Calculated properties

1. As3Ga2In2Sb in #160, Mg at the In position (Mg_In) (next to 4 As), site fraction 1/8: DFT-LDA (remark: doubtful: it includes the strain energy of another functional's geometry) energy of substitution -0.11 eV
2. dicobalt carbide in #58, P at the C position (P_C), 12.5% P-doped: DFT-LDA lattice parameter a 4.264 angstrom, cell length b 4.361 angstrom, cell length c 2.888 angstrom, average nearest-neighbor distance at the 6-coordinate dopant site 2.055 angstrom, change in cell volume per atom 4.098 %
3. Cd2Zn3Se4Te in Imm2: DFT (PBE) isotropic shear modulus μ (Hill approximation) 19.89 GPa, Young's modulus E in the Hill approximation 52.54 GPa, ν (Hill average) 0.321, speed of sound (longitudinal, polycrystalline) 3.773 km/s, polycrystalline shear wave velocity 1.939 km/s
4. ordered Si0.5Ge0.25Sn0.25 in #160, (11-20) surface plane, hydrogen-terminated film, 8.2 Å thick: DFT (PBE) E_vac − E_CBM 3.47 eV
5. CdTi in #129, (100) surface plane, film thickness 7.2 Å: DFT (r2SCAN) E_vac − E_F 3.69 eV
6. Nowotny–Juza lithium zinc phosphide, Ga at the Zn position (Ga_Zn), 6.25% Ga-doped: hybrid DFT (HSE06) calculated largest spacing between adjacent energy levels near the Fermi level 1.780 eV, calculated highest occupied to lowest unoccupied eigenvalue gap 0.000 eV; vs experimental value: undoped LiZnP (F-43m): band gap = 2.04 eV (optical measurement at room temperature)
7. chalcopyrite cadmium tin diarsenide, (110) surface plane, film thickness 8.6 Å: DFT (PBEsol) ionization energy 4.94 eV
8. Bi2GeTe4 in #160, I at the Te position (I_Te) (next to 3 Bi), site fraction 1/16: rVV10 lattice parameter a 4.443 angstrom, cell length c 42.46 angstrom, average nearest-neighbor distance at the 3-coordinate dopant site 3.251 angstrom, change in cell volume per atom 1.373 %
9. magnesium ditantalate in #136: PBE0@PBE calculated smallest direct gap 5.501 eV; vs experimental value: band gap = 4.28 eV (absorption edge in optical transmission)
10. CoPdGe in P4/nmm, (100) surface, 5.4 Å film: DFT (r2SCAN) mean density of states in a window of roughly ±0.2 eV centred on E_F 0.617 states/eV per atom, spin polarisation in the vicinity of the Fermi level -31.35 %, maximum spin magnetic moment on a single atom 1.735 μB
11. Al2InO6Sc in #14, (001) surface plane, film thickness 5.1 Å: DFT (PBE) nearest-neighbor distance averaged over all atoms 1.863 angstrom, film thickness measured between the outermost atomic centers 4.409 angstrom, minimum nearest-neighbour distance 1.738 angstrom
12. BiSbSeTe2 in #160, S at the Se position (S_Se), site fraction 1/7: PBE+D3(BJ) energy of substitution -0.09 eV
13. WTaSi4 in Cmmm, (100) surface, 6.9 Å film: DFT (PBE) surface energy per unit area 2.23 J m-2
14. B3Ru7 in #186, C at the B position (C_B), 16.7% C-doped: DFT (r2SCAN) lattice parameter a 7.463 angstrom, cell length c 4.713 angstrom, average nearest-neighbor distance at the 6-coordinate dopant site 2.114 angstrom, change in cell volume per atom -0.035 %
15. Al6As5P in #156, neutral Al vacancy (V_Al) (site 1 of 6), relative to the pure elements, supercell of 36 atoms: LAK (remark: doubtful: it includes the strain energy of another functional's geometry) energy of formation 4.49 eV
16. ordered Ga0.5Al0.5P in #156, (11-20) surface plane, film thickness 3.9 Å: DFT (PBE) ionization energy 5.87 eV
17. Cu2In2SSe3 in #5, Cl at the Se position (Cl_Se) (site 1 of 2), 8.33% Cl-doped: DFT (PBEsol) calculated highest occupied to lowest unoccupied eigenvalue gap 0.000 eV
18. C15 Al2Ca in #227, Zr at the Ca position (Zr_Ca), 25% Zr-doped: DFT (r2SCAN) lattice parameter a 7.833 angstrom, average nearest-neighbor distance at the 16-coordinate dopant site 3.243 angstrom, change in cell volume per atom -5.443 %
19. TiMoS2Se2 in P-6m2, N substituting for S, 1 in 8: optB88-vdW (remark: doubtful: it includes the strain energy of another functional's geometry) energy of substitution 1.09 eV
20. F2TaTe in #123: rSCAN mean density of states in a window of roughly ±0.4 eV centred on E_F 0.548 states/eV per atom
21. CoPd, thin (11-20)-oriented layer, t ≈ 8 Å, outermost Pd atoms replaced with Cu: DFT (PBE) mean density of states in a window of roughly ±0.2 eV centred on E_F 1.026 states/eV per atom, spin polarisation in the vicinity of the Fermi level -78.84 %, maximum spin magnetic moment on a single atom 1.900 μB
22. monoclinic HfO2 in P21/c, (001) surface, 7.9 Å film: DFT (PBE) ionization energy 7.18 eV
23. Ge2ScSbTe5 in Cm: hybrid DFT (HSE06) calculated smallest direct gap 0.911 eV
24. AsBaFZn in #129, (100) surface plane, film thickness 4.2 Å: PBE+D3(BJ) (remark: doubtful: it includes the strain energy of another functional's geometry) surface energy per unit area 0.77 J m-2
25. Be2CaGe2 in #129: DFT (PBE) mean density of states in a window of roughly ±0.4 eV centred on E_F 0.157 states/eV per atom
26. As4Ga3In2P in #119, (100) surface plane, film thickness 4.1 Å: DFT (PBEsol) E_vac − E_CBM 3.88 eV
27. O4TiV in #65: SevenNet-l3i5 (machine-learned potential) average volume per atom 10.5 Å³/atom
28. La2O6S in #15, (001) surface plane, film thickness 16.1 Å: DFT (PBE) surface energy per unit area 0.68 J m-2
29. zirconium oxide in #137, (100) surface plane, film thickness 9.0 Å: HSE06@PBE calculated smallest direct gap 4.968 eV; vs experimental value: ZrO2 (tetragonal, P42/nmc): smallest direct gap = 5.87 eV (film, nanostructure, 5 nm layers in Al2O3 nanolaminate, Al2O3 absorption subtracted, optical transmission and reflection)
30. KNb2O6Rb in #38, N at the O position (N_O) (site 4 of 4), 8.33% N-doped: DFT (r2SCAN) total magnetic moment per cell 1 μB, maximum spin magnetic moment on a single atom 0.534 μB
31. barium cuprate in #63, (001) surface plane, film thickness 4.0 Å: DFT (r2SCAN) surface energy per unit area 0.71 J m-2
32. CdMg3Te6Zn2 in #157, (10-10) surface plane, film thickness 20.1 Å: PBE0@PBE calculated bandgap 3.15 eV